| crystal | symmetry | system | method | remark | result | experiment |
|---|---|---|---|---|---|---|
| CaMn₄O₈ | R-3m, No. 166 | biaxially strained by -1% in the (0001) plane | SevenNet-0 (machine-learned potential) | - | mean atomic volume 13 Å³/atom | - |
| ZnCdCl₄ | - | two-dimensional structure | DFT (r2SCAN) | - | electron affinity 3.3 eV | - |
| alpha-BiB3O6 | C2 | +1.5% biaxial strain in the (100) plane | DFT (PBE) | doubtful | unit-cell edge length b 5.660 Å | BiB3O6 (monoclinic, C2): a = 7.116, b = 4.993, c = 6.508 Å (crystal structure from earlier work, on the paper's own axes) |
| ZrO2 | P42/nmc | - | GW (G₀W₀@PBE) | - | computed VBM–CBM gap 5.5 eV | band gap = 5.78 eV (tetragonal, direct) |